First-principles data

r2SCANh run on γ-In2Se3 in P61 finished: volume = 29.8 Å³/atom; vs experiment: volume = 28.22 Å³/atom (diffraction)
DFT (r2SCAN) run on orthorhombic Al₅Co₆Fe in Cmmm finished: volume = 11.4 Å³/atom
DFT (r2SCAN) run on orthorhombic Cu₃Lu₂CsSe₅ in Cmcm finished: volume = 23.1 Å³/atom; vs experiment: volume = 23.17 Å³/atom (diffraction)
r2SCAN+rVV10 run on rhombohedral Pb₄P₃ in R3̄m finished: volume = 26.1 Å³/atom